ZrO2 (P42/nmc), +1% uniaxial strain along [110] | GW (G0W0@PBE) | computed smallest direct gap 5.568 eV; vs measured: ZrO2 (tetragonal, P42/nmc): smallest direct gap 5.87 eV (film, nanostructure, 5 nm layers in Al2O3 nanolaminate, Al2O3 absorption subtracted, optical transmission and reflection)
N2 Sc1 Y1 (C2/m, no. 12) | PET-MAD-S 1.6+D3(BJ) (machine-learned potential) | softest optical mode frequency at q = 0 (negative if unstable) 156.0 cm-1
Nb1 Si4 Ti1 V2 (Pmmm, no. 47), +2% biaxial strain in the (010) plane | GGA-PBEsol | density of states N(E) averaged over approximately EF ± 0.2 eV 0.739 states/eV per atom | average of the two in-plane principal stresses (tension taken as positive) 5.525 GPa
zinc-blende aluminum phosphide, -3% biaxial strain in the (110) plane | GFN1-xTB (tight binding) (remark: without LO-TO splitting) | top zone-centre optical mode 407 cm-1; vs measured: unstrained AlP (zincblende, F-43m): zone-centre TO phonon 440 cm⁻¹
YRu3Al2 (P6/mmm) | revPBE | formation enthalpy -0.38 eV atom⁻¹
AlB3N2P2 (Imm2) | GFN1-xTB (tight binding) (remark: doubtful: it relaxed to a cell whose proportions differ from the given one's by over 8%) | average electron effective mass 1.36 m_e
Ge3 La1 Rh1 (I4mm, no. 107) | r²SCAN | computed band gap 0.00 eV; vs measured: band gap 0 eV (a metal, no gap)
Au1 Cu1 Sb1 Sn1 (P3m1, no. 156) | r²SCAN | density of states N(E) averaged over approximately EF ± 0.2 eV 0.401 states/eV per atom | average electron speed at the Fermi level 8.302 10⁵ m/s
nickel dioxide (NiO₂) (R3̄m, no. 166), started as C2/m | LDA | formation enthalpy -0.98 eV atom⁻¹
C2 Hg1 Pb1 Ti4 (P6̄m2, no. 187), +1% biaxial strain in the (11-20) plane, other dimensions held | r2SCAN+rVV10 | density of states N(E) averaged over approximately EF ± 0.2 eV 0.360 states/eV per atom
Co1 Ir1 Ni1 Ta1 (Pmmm, no. 47) | GGA-PBEsol | density of states N(E) averaged over approximately EF ± 0.2 eV 0.653 states/eV per atom | average electron speed at the Fermi level 2.768 10⁵ m/s | spin polarization around the Fermi energy -42.02 % | maximum local spin moment 0.499 Bohr magnetons
Mo1 Te4 W1 (P6̄m2, no. 187), at 4 GPa | GW (G0W0@PBE) | computed smallest direct gap 1.109 eV
Ba1 Bi1 Fe1 O6 Sr1 (F4̄3m, no. 216), +1% uniaxial strain along [110] | GGA-PBE (remark: not the ground state) | maximum local spin moment 2.473 Bohr magnetons
C4 Ta2 Ti1 V1 (P2/m, no. 10) | rev-vdW-DF2 | computed band gap 0.00 eV
Al1 As4 Ga2 Y1 (Pm, no. 6) | MACE-MPA-0 (machine-learned potential) | softest optical mode frequency at q = 0 (negative if unstable) 13.84 cm-1
Nb1 O5 Ta1 (Pm, no. 6) | GGA-PBE | cell volume per atom 14.1 Å³ per atom